Computed values

With HLE17, we obtain for BaCa5HfO8 [Immm, no. 71] a calculated energy band gap of 4.34 eV.

Calculations on WMoO6 [R3m, no. 160] (pressure: 4 GPa) with revPBE0 yield a calculated energy band gap of 4.22 eV.

Calculations on MgCd3S4 [R3m, no. 160] ((10-10) plane strained biaxially by -4.5%) with DFT-PBEsol yield a calculated energy band gap of 1.23 eV.

Calculations on LuH2O2Cl [P21/m, no. 11] with DFT (LDA) yield a volume of 10.7 Å3/atom. Measurements on it find a volume of 11.46 Å³/atom (140 K, diffraction).

Calculations on Ag2SiS3 [Cc, no. 9] with HISS yield a calculated energy band gap of 3.11 eV.

Calculations on LaLuY2O6 [Pm, no. 6] (uniaxially strained by +1% along [100]) with DFT-r2SCAN yield a lowest zone-center optical phonon frequency (negative if imaginary) of 81.14 cm-1, a one-third of the trace of the high-frequency dielectric tensor of 4.232 and a directionally averaged long-wavelength refractive index of 2.057.

Calculations on NbVB2 [Amm2, no. 38] with DFT-PBEsol yield a B_0 of 279 GPa.

With HSE12s, we obtain for YRuAl2 [Cmcm] an electronic density of states near the Fermi level (within about 0.2 eV) of 0.562 states/eV per atom.

With DFT-PBEsol, we obtain for wurtzite SiC (shear strain of +1.5% between the [1-100] and [11-20] directions) a static ε_r of 10.7. Experimentally, unstrained SiC (6H, P63mc) has a static permittivity of 10 (300 K).

Calculations on Sr3P2 [C2/m] with DFT-HSE06 yield a D_calc of 3.310 g/cm^3, an average nearest-neighbor distance ⟨d_NN⟩ of 2.994 Å, a lattice parameter a of 18.27 Å, a lattice parameter b of 4.712 Å, a c of 11.49 Å and a cell angle beta (conventional cell) of 98.76 deg. In the lab, Sr3P2 (phase not stated) shows a density of 2.68 g/cm³.

Calculations on CaIr2O6 [P-31m, no. 162] with PBEsol+SOC (remark: doubtful) yield a net magnetization of 0.00 Bohr magnetons per atom.

Calculations on B2AsSb [R3m, no. 160] ((0001) plane strained biaxially by +1.6%) with PET-MAD-S 1.6 (machine-learned potential) yield a ΔE vs. the undeformed cell of 7.071 meV/atom and an average in-plane stress (tensile positive) of 4.409 GPa.